Simulation summary

According to r²SCAN+SOC, a neutral Nb interstitial in ZrNb2Al (P4/mmm) (32-atom simulation cell, with respect to the elemental phases) (remark: doubtful: it includes the strain energy of another functional's geometry) has a formation energy of 2.0 eV.
At the HSE06 level, a (010)-oriented BaMgO2 surface (Pnma) (5.2 Å thick film) shows a calculated smallest direct gap of 3.136 eV.
At the AM05 level, a neutral vacant Hg site in Mg3Cd2HgTe6 (P3m1) (48 atoms/cell) shows a calculated widest gap near the Fermi level of 0.925 eV and a calculated gap between filled and empty levels of 0.000 eV.
According to PBEsol+DMFT, a (100)-oriented trirutile Cr2WO6 surface (6.8 Å thick film) (remark: not the ground state) has a largest lasting moment of a d shell in the paramagnet of 2.886 μB and a largest instantaneous moment of a d shell of 3.034 μB.
According to PBEsol, La3RuIn (R3c) has a density of states within about 0.4 eV of the Fermi level of 0.864 states/eV per atom.
According to r²SCAN+D3(BJ), a Cl-for-S substitution (next to 2 Pt and 1 Zr) in ZrPt3S3Se5 (Pm) (on 1 of 6 sublattice sites) has a substitution energy of 0.0 eV.
According to MACE-MPA-0 (machine-learned potential), Zr2CrWTa4C8 (P-1) has a shear modulus (Hill average) of 188.8 GPa, a Young's modulus (Hill average) of 471.9 GPa, a highest zone-centre vibration of the computed cell of 691.9 cm⁻¹, an energy of mixing from ZrCrTa2C4 and ZrWTa2C4 in the C2/m structure of -8.203 meV/atom, a Poisson's ratio (Hill average) of 0.250 and a longitudinal speed of sound in a polycrystal of 7.033 km/s.
According to r2SCAN, a neutral vacant Pt site (site 3 of 4) in Zr2MnPt9 (P4/mmm) (24 atoms/cell) has a density of states within about 0.4 eV of the Fermi level of 0.511 states/eV per atom, a spin polarisation near the Fermi level of 8.57 %, a net spin moment of the cell of 9.862 μB and a largest spin moment on one atom of 4.303 μB.
At the HSE06 level, a neutral vacant Y site in Y2Rh3Si (R-3m) (24 atoms/cell) shows a density of states within about 0.4 eV of the Fermi level of 0.390 states/eV per atom.
At the SevenNet-0+D3(BJ) (machine-learned potential) level, a Si-for-As substitution in In6P4AsSb (P3m1) (on 1 of 4 sublattice sites) shows a substitution energy of 0.9 eV.
At the HSE06 level, a neutral Ge vacancy (next to 5 Ge, 4 Ti and 1 V) in Ti2VGe6 (C222) (36-atom cell, from the pure elements) (remark: doubtful: it includes the strain energy of another functional's geometry) shows a formation energy of 2.0 eV.
According to HSEsol, Zn substituting for As in La2Pt3As (Fmmm) (1 in 6) has a density of states within about 0.4 eV of the Fermi level of 0.383 states/eV per atom.
According to PBEsol, Co3Ga4 (R-3m) has a volume of 13 Å³ per atom.
At the PBEsol level, SrCaNCl (R3m) shows a shear modulus (Hill average) of 35.68 GPa, a Young's modulus (Hill average) of 88.85 GPa, an elastic constant C11 of 113.8 GPa, an elastic constant C12 of 35.44 GPa and an elastic constant C13 of 30.43 GPa.
At the r²SCAN+rVV10 level, Pb7SeTe6 (I4/mmm) shows a calculated widest gap near the Fermi level of 0.744 eV and a calculated gap between filled and empty levels of 0.744 eV.
According to PBEsol, Rb2RuCl4Br2 (I4/mmm) has a transverse speed of sound in a polycrystal of 1.350 km/s and an elastic Debye temperature of 148.0 K.
According to MACE-MPA-0 (machine-learned potential), NiPtBi2 (P-3m1) has a volume of 22 Å³ per atom.
At the r2SCAN level, a slab model of the (100) surface of Co3PtNi2 (roughly 11 angstroms thick, using the ordered phase's crystallographic axes, outermost nickel atoms replaced by iron) shows a density of states within about 0.2 eV of the Fermi level of 0.842 states/eV per atom, a spin polarisation near the Fermi level of -67.09 % and a largest spin moment on one atom of 3.136 μB.
At the HSE06 level, the (010) surface of NbW (Cmmm) (11.3 Å film) (remark: doubtful: it includes the strain energy of another functional's geometry) shows a surface energy of 2.9 J/m².
According to PBEsol, a neutral vacant Ba site in BaVO2H (P4/mmm) (30-atom simulation cell, with respect to the elemental phases) has a formation energy of 3.7 eV.
According to r2SCAN, Chevrel-phase SrMo6S8 (remark: doubtful: the cell's symmetry or starting geometry may have kept it from a lower structure) has a volume of 19 Å³ per atom. In the lab, SrMo6S8 (R-3) shows a volume of 18.84 Å³/atom (diffraction).
At the PBEsol level, HfV6Ge6 (P6/mmm) (remark: without LO-TO splitting) shows a highest zone-center phonon of 358 cm⁻¹.
At the PBEsol level, a (100)-oriented ZrCoSi3 surface (Cmmm) (7.6 Å thick film) shows a calculated band gap of 0.0 eV.
According to MACE-MPA-0 (machine-learned potential), Ir2Co5 (R-3m) has a formation energy of 0.1 eV per atom.